First-principles data

According to HISS, a (110)-oriented surface of CaCuO₂ (calcium copper oxide) (Cmmm, orthorhombic) (8.1 Å thick film) has a density of states within about 0.2 eV of the Fermi level of 0.154 states/eV per atom.
According to SevenNet-l3i5+D3(BJ) (machine-learned potential), Ca₆SnSiO₂ (Pmma, orthorhombic) has a volume of 21.1 Å³ per atom.
According to r2SCAN meta-GGA, Te_P in BaAlP₂O₈ (P-3m1, trigonal) (x_Te = 25%) has a lattice constant a of 5.045 Å, a lattice constant c of 7.507 Å, a mean distance from the doped site to its 4 nearest neighbours of 1.811 Å and a change in volume per atom of 2.005 %.
According to r2SCAN meta-GGA, CrTaF₆ (chromium tantalum fluoride) (P4/mmm, tetragonal) has a lattice constant a of 4.013 Å, a lattice constant c of 7.998 Å, a density of 4.472 g/cm³, a mean distance to the nearest neighbour of 1.998 Å and a mean distance from Ta to its 6 nearest neighbours of 1.999 Å.
According to r2SCAN meta-GGA, a (100)-oriented surface of IrIn₃ intermetallic (Pnma, orthorhombic) (11.2 Å thick film) has a density of states within about 0.4 eV of the Fermi level of 0.447 states/eV per atom.
According to r2SCAN meta-GGA, P substituting for O (site 3 of 3) in K2LiBO3 (P1) (1 in 18) has a calculated widest gap near the Fermi level of 2.267 eV and a calculated gap between filled and empty levels of 1.459 eV.
At the DFT-LDA level, strontium nickel molybdate (Fm-3m, cubic) (remark: doubtful: it includes the strain energy of another functional's geometry) shows a formation energy of -2.55 eV per atom. In experiments on Sr2NiMoO6 (I4/m), the formation enthalpy is -2418 kJ/mol, or -2.506 eV/atom (powder, 298.15 K, drop solution calorimetry).
According to HISS, a (100)-oriented surface of MgAc₂O₄ (magnesium actinium oxide) (I4/mmm, tetragonal) (9.8 Å thick film) has an electron affinity of 1.33 eV.
According to HSE06 hybrid DFT, Sn_In in Li₂AgInCl₆ (lithium silver indium chloride) (R3, rhombohedral) (substituted fraction x = 1/4) (remark: doubtful) has a calculated widest gap near the Fermi level of 1.569 eV.
At the r2SCAN meta-GGA level, LiYF4 (I41/a) shows an electron effective mass of 0.64 electron masses.
According to PET-OMat-S (machine-learned potential), Ca2Pb4Se3S3 (Pmmm) has a formation energy of -1.04 eV per atom.
According to DFT (PBEsol), Sc₈BiSbTe₆ (Fmm2, orthorhombic) has a bulk modulus of 69 GPa.
According to r2SCAN+D4, neutral Vac_As (site 2 of 2) in Ga₃NAs₂ (C222₁, orthorhombic) (24-atom cell, chemical potentials of the pure elements) (remark: doubtful: it includes the strain energy of another functional's geometry) has a formation energy of 2.84 eV.
At the PET-MAD-S 1.6 (machine-learned potential) level, Al₅As₃Sb₂ (R3m, rhombohedral) shows a bulk modulus of 59 GPa.
At the DFT (PBEsol) level, Fe₂MnGeN (I4/mcm, tetragonal) shows a density of states within about 0.4 eV of the Fermi level of 0.885 states/eV per atom, a spin polarisation near the Fermi level of 13.54 % and a largest spin moment on one atom of 1.223 μB.
According to DFT (PBEsol), Sr₃Au₂Pb₄ intermetallic (C2/m, monoclinic) has a volume of 29.6 Å³ per atom.
According to SCAN, BaCaAs2 (P-62m) (remark: doubtful: it includes the strain energy of another functional's geometry) has an energy of mixing from CaAs and BaAs in the P-62m structure of 34.47 meV/atom.
At the MS1 level, O_N in a sheet of zirconium chloronitride (substituted fraction x = 1/8) shows a calculated widest gap near the Fermi level of 2.430 eV and a calculated gap between filled and empty levels of 0.000 eV.
At the HSE06 hybrid DFT level, the (110) surface of Ca2CdAsBi (Cmc21) (8.6 Å film) shows an ionization energy of 3.32 eV.
According to r2SCAN meta-GGA, O_C (site 1 of 2) in Nb₄WC₂N₃ (P3m1, trigonal) (substituted fraction x = 1/8) has a lattice constant a of 2.963 Å, a lattice constant c of 14.38 Å, a mean distance from the doped site to its 6 nearest neighbours of 2.265 Å and a change in volume per atom of -0.281 %.
At the DFT (PBEsol) level, Ga_Si (next to 2 Ge and 2 Si) in Si₂GeSn (I2₁2₁2₁, orthorhombic) (substituted fraction x = 1/16) shows a substitution energy of 0.00 eV.
According to WC, NaLiTeF₆ (P312, trigonal) has a formation energy of -2.41 eV per atom.
At the r2SCAN+SOC level, ScTi₄Ir₅ intermetallic (P4/mmm, tetragonal) (remark: doubtful: it includes the strain energy of another functional's geometry) shows a formation energy of -0.96 eV per atom.
According to HSE06 hybrid DFT, a (100)-oriented surface of CaFeNiSi₂ (calcium iron nickel silicide) (I-4m2, tetragonal) (9.7 Å thick film) has a density of states within about 0.2 eV of the Fermi level of 0.274 states/eV per atom, a spin polarisation near the Fermi level of 49.28 % and a largest spin moment on one atom of 2.884 μB.
At the HSE06 hybrid DFT level, the (110) surface of VNi (P4/mmm) (7.0 Å film) shows a density of states within about 0.2 eV of the Fermi level of 0.843 states/eV per atom.
According to DFT-LDA, Ti₅Re₃ intermetallic (Pmm2, orthorhombic) has a calculated band gap of 0.00 eV.
At the DFT (PBEsol) level, hafnium digermanide (P3₂12, trigonal) shows a density of states within about 0.4 eV of the Fermi level of 0.363 states/eV per atom.
According to HSE06 hybrid DFT, a (110)-oriented surface of Ca₃Mg₄La intermetallic (P4/mmm, tetragonal) (11.1 Å thick film) (remark: doubtful: it includes the strain energy of another functional's geometry) has a surface energy of 0.64 J/m².
According to DFT (PBEsol), Au₂PdSn intermetallic (I-4m2, tetragonal) has a lowest optical phonon at the zone centre (negative if imaginary) of 59.27 cm⁻¹.
At the r2SCAN meta-GGA level, a (11-20) film of Y2CuAs2 (about 8 Å thick (on the ordered crystal's own axes)) shows a calculated band gap of 0.00 eV.
According to HSE06 hybrid DFT, Ca_Sr (site 2 of 2) in Sr₂GeS₄ (P2₁/m, monoclinic) (substituted fraction x = 1/8) has a calculated widest gap near the Fermi level of 3.273 eV and a calculated gap between filled and empty levels of 3.273 eV.
According to optPBE-vdW, neutral Vac_In (next to 1 In and 3 Se) in InGaSe₂ (indium gallium selenide) (P-6m2, hexagonal) (48-atom cell, chemical potentials of the pure elements) (remark: doubtful: it includes the strain energy of another functional's geometry) has a formation energy of 2.28 eV.